## orthorhombic Au1 Cu1 Sb2 (No. 38)
HSE results
remark: doubtful: it includes the strain energy of another functional's geometry
formation enthalpy: 0.02 eV per atom

## Sr4Te3 (R-3m)
r²SCAN results
average volume per atom: 41.5 A^3/atom

## tetragonal As4 Be1 Ge2 Mg1 (No. 82), using the MgBeSn2As4 cell parameters
PET-OMAD-S (machine-learned potential) results
remark: without LO-TO splitting
highest phonon wavenumber at q = 0 (without LO–TO splitting): 413 cm^-1

## Na2MgGeSe4 (I-4), at 1 GPa
PET-OMAD-S (machine-learned potential) results
remark: doubtful: it relaxed to a cell whose proportions differ from the given one's by over 8%
average volume per atom: 25.5 A^3/atom

## HfTaCu (P4/nmm)
HSE12 results
lowest zone-center optical phonon frequency (negative if imaginary): 72.00 cm^-1

## In2AlGaN3P (Cm)
GGA-PBEsol results
formation enthalpy: -0.27 eV per atom

## tetragonal Cl4 H2 Na1 Rb1 (No. 97)
mTASK results
me*: 1.64 m0

## Cu2Sb-type MnGeAl (No. 129)
HSE12 results
lowest zone-center optical phonon frequency (negative if imaginary): -65.70 cm^-1

## Na2YBiSe4 (P2/m)
r²SCAN results
calculated lowest direct bandgap: 2.201 eV

## tetragonal C4 Si3 Zr1 (No. 115)
GLLB-SC results
remark: doubtful
hole conductivity effective mass (directional harmonic mean): 0.774 m0

## trigonal Br6 Ge1 Rb1 Sc1 (No. 149)
r2SCAN+D3(BJ) results
formation enthalpy: -1.70 eV per atom

## monoclinic Br3 Ca1 P1 Zn2 (No. 6)
r²SCAN results
formation enthalpy: -1.20 eV per atom

## cubic Pt1 Ti3 (No. 223), +4.5% [001]/[110] shear strain
HSE results
lowest zone-center optical phonon frequency (negative if imaginary): 114.8 cm^-1

## 4H-Ge (P63/mmc), -2.4% uniaxial strain along [11-20]
GGA-PBEsol results
strain-induced change in total energy: 5.017 meV/atom
tension-positive uniaxial stress: -3.011 GPa

## trigonal Hf1 Se10 Zr4 (No. 164)
rVV10 results
average volume per atom: 26.0 A^3/atom

## triclinic Ba2 Ga2 Nb1 O10 Ta1 (No. 2)
PET-OMAD-S (machine-learned potential) results
average volume per atom: 14.3 A^3/atom

## tetragonal Ir1 Nb1 Ti2 (No. 131)
r²SCAN results
DOS within ~0.2 eV of EF: 1.040 states/eV per atom

## ferroelectric LN, (0001) plane strained biaxially by +2%, remaining dimensions unchanged
HSE06+BSE results
EB of the lowest-lying direct exciton: 0.727 eV
spectral position of the lowest-energy bright exciton: 4.473 eV
real part of the complex refractive index at 589 nm with excitonic effects: 2.349
measured: unstrained LiNbO3 (R3c): refractive index = 2.2 (at 1550 nm)

## InGaZnO4 (R3m), +3% shear strain between [0001] and [11-20]
evGW0@PBEsol results
calculated Eg: 3.17 eV
measured: unstrained InGaZnO4 (R-3m): band gap = 3.27 eV (powder, optical gap)

## Na2SnTeO6 (R3), +2% uniaxial strain along [0001]
r²SCAN results
remark: without LO-TO splitting
highest phonon wavenumber at q = 0 (without LO–TO splitting): 674 cm^-1

## orthorhombic Al1 Ga1 Ge2 Sr2 Zn4 (No. 38)
vdW-DF3-opt2 results
formation enthalpy: -0.40 eV per atom

## scheelite-type BaWO4 (I41/a)
DFT-LDA results
average volume per atom: 15.9 A^3/atom

## Hf3Se2 (I4/mmm), +1.5% uniaxial strain along [110]
HSE06+D3(BJ) results
lowest zone-center optical phonon frequency (negative if imaginary): 80.53 cm^-1

## monoclinic Ge2 Si2 Ta1 Zr1 (No. 12)
GGA-PBEsol results
aggregate compressional wave velocity VP: 5.619 km/s
vt (polycrystal): 3.322 km/s
θD^el: 433.3 K